Simulation summary

[MACE-MPA-0 (machine-learned potential)] rhombohedral Ce2 O6 Pb1 Sr1 (R3): volume = 16.7 Å³/atom
[PBEsol] CuInO2 (P4mm): volume = 11.9 Å³/atom; vs expt.: CuInO2 (R-3m): volume = 13.60 Å³/atom (diffraction)
[PET-MAD-S 1.6 (machine-learned potential)] orthorhombic Al1 Ga2 P2 Sb1 (Imm2): arithmetic mean of the Voigt and Reuss shear moduli = 40.07 GPa, VRH-averaged elastic modulus E = 100.3 GPa
[LDA] orthorhombic Ir1 Ni1 Si2 (Pmn21) (remark: doubtful: it includes the strain energy of another functional's geometry): enthalpy of formation = -0.66 eV atom⁻¹
[GLLB-SC] Rb4Si2GeCS2 (Cm), +2.4% uniaxial strain along [100]: CBM effective mass = 0.84 mₑ
[PBEsol] rhombohedral Mg1 O3 Zn2 (R3), at 15 GPa: volume = 10.8 Å³/atom
[SCAN] trigonal Hf1 Se10 Ti4 (P-3m1), +2.4% biaxial strain in the (0001) plane: calculated Eg = 0.00 eV
[PBE] cubic Au (gold) (Fm-3m): volume = 17.9 Å³/atom; vs expt.: volume = 16.96 Å³/atom (diffraction)
[LDA] rhombohedral C1 Nb1 Si1 Sn1 (R3m): enthalpy of formation = 0.58 eV atom⁻¹
[PET-OMAD-S (machine-learned potential)] trigonal B5 Ga1 N5 P1 (P3m1) (remark: doubtful: it includes the strain energy of another functional's geometry): enthalpy of formation = -0.30 eV atom⁻¹
[PBEsol] tetragonal Mo1 Nb2 Ru9 (P4/mmm), at 6 GPa: D(E) averaged from about 0.4 eV below to about 0.4 eV above EF = 1.012 states/eV per atom
[TPSS] Pb3Sn2TiO9 (Pm): calculated Eg = 1.90 eV
[PBE] ZB gallium monoarsenide, +1.2% biaxial strain in the (110) plane: calculated Eg = 0.00 eV; vs expt.: unstrained GaAs (F-43m): band gap = 1.42 eV (300 K, bulk)
[PET-MAD-S 1.6 (machine-learned potential)] tetragonal Nb1 Ru2 Ta1 (P4mm), at 2 GPa: volume = 15.7 Å³/atom
[PBEsol] rhombohedral Fe1 Si4 V3 (R3), on the lattice of Mn3FeSi4: average nearest-neighbour interatomic distance = 2.270 Å, average V-site bond length (13 nearest neighbors) = 2.549 Å
[PBE+D3(BJ)] hexagonal Ga1 In1 Se2 (P63mc): hole effective mass mh* harmonically averaged over directions = 0.134 mₑ, arithmetic mean of the Voigt and Reuss shear moduli = 18.53 GPa, VRH-averaged elastic modulus E = 46.78 GPa, C11 = 75.91 GPa, C12 = 21.72 GPa
[LDA] orthorhombic Ni1 Pd1 (Imma): D(E) averaged from about 0.4 eV below to about 0.4 eV above EF = 1.526 states/eV per atom, spin polarization ratio near the Fermi energy = -55.30 %, maximum local spin moment = 0.837 Bohr magnetons
[PBE+D3(BJ)] orthorhombic Au2 Br1 I1 (Amm2), +2% biaxial strain in the (010) plane, other dimensions held (remark: doubtful): strain energy Es = 7.094 meV/atom
[TPSS] monoclinic Ge1 O8 Ti3 (C2) (remark: doubtful: it includes the strain energy of another functional's geometry): enthalpy of formation = -2.60 eV atom⁻¹
[PBE] hexagonal Al1 Ba1 Ge1 (P-6m2), +2.25% biaxial strain in the (0001) plane, other dimensions held: frequency of the lowest Γ-point optical mode (negative values denote imaginary frequencies) = 49.05 cm-1
[LDA] orthorhombic Rh1 Ru2 Si2 Y1 (Cmmm), +1.12% shear strain between [100] and [001]: D(E) averaged from about 0.2 eV below to about 0.2 eV above EF = 0.663 states/eV per atom
[PBEsol] orthorhombic Al1 As2 In1 (Pmn21): volume = 25.4 Å³/atom
[PBE] Cu2GaAlS4 (I-4), +1.5% biaxial strain in the (001) plane: volume = 19.4 Å³/atom
[r2SCAN] trigonal Hf1 Mo1 N4 W2 (P-3m1), -1.5% biaxial strain in the (10-10) plane: calculated Eg = 0.00 eV